Calculated properties

hexagonal Ti2RhPdGa2 (P-6m2) | SCAN | calculated band gap: 0.0 eV
orthorhombic Ta2AsP (Pmc21) | mBEEF | density of states within about 0.2 eV of the Fermi level: 0.310 states/eV per atom
tetragonal BaMgO2 (P4/nmm) | HSE06 hybrid DFT | volume: 15 Å³/atom
orthorhombic LuAlO3 (Pmc21) | r2SCAN meta-GGA | lowest optical phonon at the zone centre (negative if imaginary): 85.01 cm⁻¹ | mean lattice thermal conductivity at 300 K: 8.283 W/(m K) | mean lattice thermal conductivity at 300 K with a single isotope of each element: 8.287 W/(m K); vs experiment: LuAlO3 (perovskite, Pnma): thermal conductivity 11 W/(m K) (298 K, undoped, average of literature values)
tetragonal Y3FeNi2 (P4/mmm) | HSE06 hybrid DFT | volume: 19 Å³/atom
monoclinic Ca5Te3SSe (Cm) | SevenNet-0 (machine-learned potential) | lowest optical phonon at the zone centre (negative if imaginary): 54.04 cm⁻¹
monoclinic Zr2NiGe (P21/m) | r²SCAN+rVV10 | volume: 18 Å³/atom
orthorhombic ReRh2 (Cmcm), at 5 GPa | r2SCAN meta-GGA | density of states within about 0.2 eV of the Fermi level: 0.591 states/eV per atom
fluorite-type CoSi2, -1% biaxial strain parallel to (001) | DFT (PBEsol) | resistivity times mean free path, ρλ (in the basal plane): 9.312 10⁻¹⁶ Ω m² | resistivity times mean free path, ρλ (along c): 8.905 10⁻¹⁶ Ω m² | energy relative to the unstrained cell: 1.756 meV/atom | mean in-plane stress, positive in tension: -2.291 GPa
TiMo3 (Immm) | PET-MAD-S 1.6 (machine-learned potential) | volume: 16 Å³/atom
Al5As2Sb3 (I-4m2), -1% biaxial strain in the (001) plane | HSE06 hybrid DFT | calculated smallest direct gap: 1.421 eV
SnBr2 (C2/m), -1.5% uniaxial strain along [100] | r²SCAN+rVV10 | lattice constant a: 12.96 Å | lattice constant b: 4.272 Å | lattice constant c: 10.11 Å | density: 4.960 g/cm³ | mean distance to the nearest neighbour: 2.888 Å | shortest distance from Sn to its first shell of neighbours: 2.802 Å; vs experiment: unstrained SnBr2 (Pnma): density 4.92 g/cm³
orthorhombic ScFeO3 (Amm2) | DFT (PBEsol) (remark: not the ground state) | bulk modulus: 111 GPa
V5Ag (Cmmm) | DFT (PBEsol) (remark: without LO-TO splitting) | top optical phonon: 297 cm-1
hexagonal Ca7Be (P-6m2) | DFT-LDA (remark: doubtful: it includes the strain energy of another functional's geometry) | energy of formation: 0.3 eV/atom
cubic ErPtBi (F-43m), +2% biaxial strain parallel to (001) | r2SCAN meta-GGA (remark: doubtful: the differences between the cells may be largely numerical noise or rounding) | density of states within about 0.2 eV of the Fermi level: 2.450 states/eV per atom | mean Fermi velocity: 0.375 10⁵ m/s | spin polarisation near the Fermi level: -96.27 %
tetragonal BeS (P42/mnm) | r²SCAN+rVV10 | volume: 15 Å³/atom
tetragonal CsRb3Mg4Bi4 (I4mm) | HSE06 hybrid DFT | highest zone-centre vibration of the computed cell: 244.0 cm⁻¹ | energy of mixing from CsMgBi and RbMgBi in the P4/nmm structure: 2.037 meV/atom
alpha-cristobalite GeO2 | HLE17 | calculated band gap: 4.3 eV; vs experiment: GeO2 (rutile, P42/mnm): band gap 4.68 eV (10 K, optical absorption)
tetragonal MgCu2GeTe4 (I-42m) | DFT-LDA | volume: 27 Å³/atom
tetragonal PdPtNi2GeSi (P4mm), uniaxial strain ∥ [110]: -2.4% | r2SCAN meta-GGA (remark: without LO-TO splitting) | top optical phonon: 415 cm-1
NiGeO3 (R-3) | DFT (PBEsol) | energy of formation: -1.3 eV/atom
rhombohedral Sr3VPO8 (R3m) | DFT (PBEsol) | bulk modulus: 92 GPa
monoclinic PdSe2 (P21/c), +1% biaxial strain parallel to (001) | rVV10 | lattice constant a: 4.275 Å | lattice constant b: 5.985 Å | lattice constant c: 6.058 Å | density: 6.380 g/cm³ | mean distance to the nearest neighbour: 2.487 Å | shortest distance from Pd to its first shell of neighbours: 2.522 Å; vs experiment: unstrained PdSe2 (distorted pyrite-type orthorhombic, Pbca): density 6.77 g/cm³